r2SCAN meta-GGA predicts that rhombohedral Ba2PbSb2O8 (R-3m) has a volume of 17.1 Å³/atom.

r2SCAN meta-GGA predicts that monoclinic GaAl2N3 (Cm) has a volume of 10.7 Å³/atom.

r²SCAN, against HSE06's band edges predicts that a Br interstitial in cubic In3GaO6 (Ia-3) has a defect's donor level, below the conduction-band bottom of 1.04 eV, a defect's acceptor level, above the valence-band top of 1.71 eV and a defect's deepest level, from the nearer band edge of 1.04 eV.

an estimate of Ce³⁺'s light (r²SCAN+U ΔSCF and a learned potential's force constants, scaled to measurement) predicts that monoclinic Sr3Ta2O8 (C2/c) has an estimated energy of Ce³⁺'s 5d-4f emission of 2.64 eV.

r2SCAN meta-GGA gives the (001) surface plane of monoclinic Na3GdI2Br4 (C2) (remark: may be polar) a surface energy of 0.29 J/m2.

r2SCAN meta-GGA predicts that orthorhombic Mn2Co3Al (Cmmm) (elements: Al and Co) has an energy of the cheapest swap of Al and Co of 0.36 eV.

r2SCAN meta-GGA gives tetragonal Ta2Ga3Al3 (P-4m2) an energy of formation of -0.32 eV/atom.

r2SCAN meta-GGA predicts that SnV16Si7O56 (R-3) has an energy of formation of -2.55 eV/atom.